palmierite-type barium orthovanadate, +1% biaxial strain in the (0001) plane | DFT-PBEsol | calculated smallest direct gap: 3.861 eV [expt.: unstrained Ba3V2O8 (rhombohedral, R-3m): optical gap = 4.0 eV (fundamental absorption boundary, optical absorption)]
orthorhombic Cd1 Cs1 La1 Te3 [Cmcm], +0.75% uniaxial strain along [100] | B3LYP | calculated smallest direct gap: 2.864 eV
monoclinic ordered Cu₂Zn₀.₅Cd₀.₅SnS₄ [C2] | HSEsol | calculated smallest direct gap: 1.282 eV
r-BN [R3m], at 4.5 GPa | B3LYP | calculated smallest direct gap: 6.522 eV [expt.: BN (hexagonal (layered), P63/mmc): smallest direct gap = 6.42 eV (film, 300 K, photocurrent excitation spectroscopy)]